Computed values

| compound | space group | case | functional | result | observed |
|---|---|---|---|---|---|
| X2-Y2SiO5 | C2/c | +1% biaxial strain in the (010) plane | DFT-HSE06 | computed lowest direct bandgap 6.458 eV | unstrained Y2SiO5 (C2/c): optical gap = 6.69 eV (8 K) |
| Fe4PtCo3 | C2/m | - | SevenNet-0 (machine-learned potential) | mean atomic volume 11.9 A^3/atom | - |
| Ag3CuRu2 | Amm2 | - | SevenNet-l3i5 (machine-learned potential) | formation energy from the elements 0.53 eV/atom | - |
| C10H9NO2 | P2_1 | under 4 GPa | HSE06+D3(BJ) | computed Eg 3.64 eV | - |